At the DFT-r2SCAN level, TaNbO5 (Pm, no. 6) (uniaxial strain ∥ [001]: -2%) shows a theoretical minimum direct band gap of 3.324 eV. At the PBE0@PBE level, ordered In0.5Ga0.5AlO3 (Cm, no. 8) (+4.5% equibiaxial strain in (010)) shows a theoretical minimum direct band gap of 4.574 eV. According to HSE06@PBE, GeSi2N4 (Pm) has a theoretical minimum direct band gap of 5.374 eV. According to GW (G0W0@LDA), cubic silver tantalate has a theoretical minimum direct band gap of 3.833 eV. According to DFT-PBE, fluorite-type SrCl2 (Fm-3m) has a theoretical minimum direct band gap of 5.516 eV. Measurements on SrCl2 (Fm-3m) find a band gap of 7.5 eV. At the DFT-r2SCAN level, Li2Sr6SbAsO12 (R-3) (+1.6% biaxial strain in the (11-20) plane) shows a theoretical minimum direct band gap of 3.945 eV. At the DFT-HSE06 level, hafnium(IV) sulfide (HfS2) (Pa-3, no. 205) shows a theoretical minimum direct band gap of 1.452 eV. According to DFT-r2SCAN, thallium bismuth ditelluride (TlBiTe2) (R-3m, no. 166) has a theoretical minimum direct band gap of 0.660 eV. At the HSE06@PBE level, KBeSb (P63mc, no. 186) shows a theoretical minimum direct band gap of 1.177 eV. At the r²SCAN+D3(BJ) level, Al3SbAs2 (I-4m2, no. 119) shows a theoretical minimum direct band gap of 1.623 eV. According to DFT-PBE, a sheet of ordered W0.5Mo0.5Te2 (in-plane uniaxial ε = +0.75%, ⊥ shortest lattice translation) has a theoretical minimum direct band gap of 1.153 eV. According to GW (G0W0@PBE), GaInN2 (C2/m) has a theoretical minimum direct band gap of 1.133 eV. Experimentally, In0.5Ga0.5N (alloy, wurtzite, P63mc) has a band gap of 1.75 eV (film, 295 K, optical absorption). At the HSEsol level, wurtzite zinc monoselenide shows a theoretical minimum direct band gap of 2.155 eV. Measurements on it find a band gap of 2.8 eV (wurtzite, 0 K, direct). According to r²SCAN+D4, ordered BiSbS1.5Te1.5 (Cm, no. 8) has a theoretical minimum direct band gap of 0.189 eV. At the DFT-PBEsol level, Ge3Si3N8 (P-6) (-1.5% biaxial strain in the (0001) plane) shows a theoretical minimum direct band gap of 3.405 eV. According to DFT-r2SCAN, zirconium(IV) oxide (ZrO2) (Pbca, no. 61) has a theoretical minimum direct band gap of 4.371 eV. As measured, ZrO2 (monoclinic, P21/c) has a smallest direct gap of 5.3 eV (electron energy loss spectroscopy). At the GW (G0W0@PBE) level, boron nitride (BN) (P-6m2, no. 187) (uniaxial strain ∥ [11-20]: +0.5%) shows a theoretical minimum direct band gap of 5.887 eV. In the lab, BN (hexagonal layered, P63/mmc) shows a smallest direct gap of 6.36 eV (film, 300 K, photocurrent excitation spectroscopy). At the DFT-HSE06 level, wurtzite gallium monophosphide (P63mc, no. 186) shows a theoretical minimum direct band gap of 2.220 eV. When GaP (wurtzite, P63mc) is measured, the band gap is 2.13 eV (nanostructure, 4 K). According to HSE06@PBE, ordered Cd0.25Mg0.5Zn0.25O (Pm, no. 6) ([010]–[001] shear strain: +1.12%) has a theoretical minimum direct band gap of 2.964 eV. At the AM05 level, Ca2ScNbO6 (P4/mmm) (on the lattice of Pb2ScNbO6) shows a theoretical minimum direct band gap of 1.495 eV. At the DFT-PBE level, In6P5As (Cm, no. 8) (uniaxial strain ∥ [001]: +1%) shows a theoretical minimum direct band gap of 0.437 eV. At the DFT-HSE06 level, a sheet of PbTaVS6 shows a theoretical minimum direct band gap of 1.271 eV. According to HSE06@PBE, ordered Sn0.5Ge0.5Te (Cm, no. 8) (-1% equibiaxial strain in (100)) (remark: doubtful: the step to a band edge, which was taken from another method's bands, may not hold here) has a theoretical minimum direct band gap of 0.377 eV. At the LDA+SOC level, ordered Zr0.5Ti0.5S2 (P-3m1, no. 164) (+2.4% equibiaxial strain in (0001)) (remark: doubtful: the gap is so narrow that the bands may be crossed or inverted) shows a theoretical minimum direct band gap of 0.083 eV. At the DFT-PBE level, YSc2InN4 (I4/mmm) (+2.25% uniaxial strain along [100]) shows a theoretical minimum direct band gap of 0.636 eV. According to DFT-PBE, rhombohedral cesium trichlorogermanate (R3m, no. 160) (+0.75% equibiaxial strain in (0001)) has a theoretical minimum direct band gap of 2.138 eV. At the HSE06@PBE level, Sn2SSe3 (P2/m) (remark: doubtful) shows a theoretical minimum direct band gap of 1.359 eV. According to RPBE, ordered In0.25Ga0.75N (P3m1, no. 156) (cell parameters taken from InAl3N4) has a theoretical minimum direct band gap of 1.032 eV. Measurements on In0.25Ga0.75N (alloy, wurtzite, P63mc) find a band gap of 2.71 eV (film, spectroscopic ellipsometry). According to DFT-PBE, sulvanite-type copper tantalum sulfide (P-43m, no. 215) has a theoretical minimum direct band gap of 2.320 eV. According to GW (G0W0@PBE), LaH2F (P6/mmm) (-3% uniaxial strain along [11-20]) has a theoretical minimum direct band gap of 3.639 eV. According to PBE+D3(BJ), a sheet of dibismuth tritelluride (Bi2Te3) has a theoretical minimum direct band gap of 1.272 eV. According to GW (G0W0@PBE), sulvanite Cu3NbS4 (P-43m) (remark: doubtful: the step to a band edge, which was taken from another method's bands, may not hold here) has a theoretical minimum direct band gap of 2.867 eV.